A (100) film of NiGe (nickel germanide) (t ≈ 8 Å, outermost Ge atoms replaced with Si) was studied in DFT-PBEsol, where its vacuum work function equals 4.9 eV.
a (11-20)-oriented rhombohedral TaNbMo3 surface [R3m] (film 4.5 angstroms in thickness) was studied in DFT-PBE, where its vacuum work function equals 4.4 eV.
Within DFT-r2SCAN, a (0001) film of In (indium) (t ≈ 14 Å, outermost In atoms replaced with Ag) is found to have a vacuum work function of 4.2 eV.
The (010) surface of HfCoNiSi2 [C2/m] (5.5 Å film) was studied in DFT-r2SCAN, where its vacuum work function equals 4.7 eV.
The (001) face of Nb (niobium) (film 6.6 angstroms in thickness) was studied in DFT-PBE, where its vacuum work function equals 3.7 eV. In experiments on it, the work function is 4.02 eV (bcc, single crystal, (001) face).
a (001)-oriented orthorhombic Ta2VC3 surface [Immm] (film 4.6 angstroms in thickness) was studied in DFT-PBE, where its vacuum work function equals 4.3 eV.
a (100)-oriented orthorhombic ordered W0.5Mo0.5 surface [Cmmm] (film 6.3 angstroms in thickness) was studied in DFT-PBEsol, where its vacuum work function equals 4.1 eV.
A sheet of ZrSnS4 [P2/m] (2 layers) was studied in DFT (LDA), where its vacuum work function equals 6.7 eV.
a (110)-oriented CsCl-type LiAg surface [Pm-3m] (film 4.4 angstroms in thickness) was studied in DFT (LDA), where its vacuum work function equals 3.5 eV.
Within DFT-r2SCAN, a (11-20)-oriented rhombohedral GaBSb2 surface [R3m] (film 6.0 angstroms in thickness) is found to have a vacuum work function of 4.1 eV.
Within DFT-r2SCAN, the (111) face of cubic Fe (iron) [Fm-3m] (film 7.9 angstroms in thickness) (remark: doubtful) is found to have a vacuum work function of 5.2 eV. Measurements on Fe (Im-3m) find a work function of 4.81 eV ((111) face).
Within DFT-PBE, a (11-20)-oriented trigonal PdAuSn2 surface [P-3m1] (film 6.2 angstroms in thickness) is found to have a vacuum work function of 4.0 eV.
Within DFT-r2SCAN, a (100) film of TaW (t ≈ 11 Å, outermost W atoms replaced with Al) is found to have a vacuum work function of 3.5 eV.
Within DFT-r2SCAN, the (100) surface of WGeSi [C2/m] (12.0 Å film) is found to have a vacuum work function of 4.6 eV.
a (001)-oriented fcc lanthanum surface (film 5.1 angstroms in thickness) was studied in DFT-r2SCAN, where its vacuum work function equals 2.6 eV. In experiments on La (phase not stated), the work function is 3.3 eV (thermionic).
Within DFT-PBEsol, a sheet of CdNi3O4 is found to have a vacuum work function of 4.7 eV.
Within r²SCAN+rVV10, a (001)-oriented orthorhombic W2MoSi6 surface [C222] (film 6.6 angstroms in thickness) is found to have a vacuum work function of 4.4 eV.
a (110)-oriented orthorhombic TiVGe2Si2 surface [F222] (film 4.1 angstroms in thickness) was studied in DFT-PBEsol, where its vacuum work function equals 4.3 eV.
A (10-10) film of TiMoN2 (≈7-Å-thick layer) was studied in DFT-PBE, where its vacuum work function equals 4.2 eV.
a (11-20)-oriented rhombohedral ZrTaCN surface [R3m] (film 6.4 angstroms in thickness) was studied in DFT-PBE, where its vacuum work function equals 3.5 eV.
Within DFT-PBE, the (100) surface of TaSi2 [I4/mmm] (9.8 Å film) is found to have a vacuum work function of 4.6 eV. Measurements on TaSi2 (P6222) find a work function of 4.71 eV (298 K).
Nb substituting for Ti (Nb(Ti)) in a sheet of ordered Zr0.5Ti0.5Se2 (25% Nb substitution) was studied in PBE+SOC, where its vacuum work function equals 5.2 eV.
a (100)-oriented orthorhombic ordered PtGe0.5Si0.5 surface [Pmma] (film 5.0 angstroms in thickness) was studied in DFT (LDA), where its vacuum work function equals 5.1 eV.
A sheet of trigonal PbGeCTe [P3m1] (3-layer-thick film) was studied in DFT (LDA), where its vacuum work function equals 3.7 eV.
Within DFT (LDA), the (110) face of TiN (titanium nitride) (film 8.9 angstroms in thickness) is found to have a vacuum work function of 3.4 eV. As measured, TiN (Fm-3m) has a work function of 4.6 eV.
a (010)-oriented orthorhombic Ta3CN2 surface [Amm2] (film 18.5 angstroms in thickness) was studied in DFT-PBEsol, where its vacuum work function equals 4.5 eV.
a (101)-oriented CuAl2-type Zr2Fe surface (film 4.2 angstroms in thickness) was studied in DFT (LDA), where its vacuum work function equals 3.9 eV.
Within revPBE, a (010)-oriented orthorhombic Nb2WVO8 surface [Cmm2] (film 6.8 angstroms in thickness) (remark: not the ground state) is found to have a vacuum work function of 4.7 eV.
A (001) film of TiC (about 11 Å thick) was studied in DFT-PBEsol, where its vacuum work function equals 4.7 eV.
Within DFT-PBEsol, a (010)-oriented orthorhombic palladium disulfide surface (film 11.2 angstroms in thickness) (remark: doubtful) is found to have a vacuum work function of 4.8 eV.
a (110)-oriented face-centered cubic cobalt surface (film 6.2 angstroms in thickness) was studied in DFT (LDA), where its vacuum work function equals 4.8 eV. In the lab, Co (fcc, Fm-3m) shows a work function of 5 eV.
a (100)-oriented tetragonal CuBiOTe surface [P4/nmm] (film 10.0 angstroms in thickness) was studied in DFT-PBEsol, where its vacuum work function equals 3.9 eV.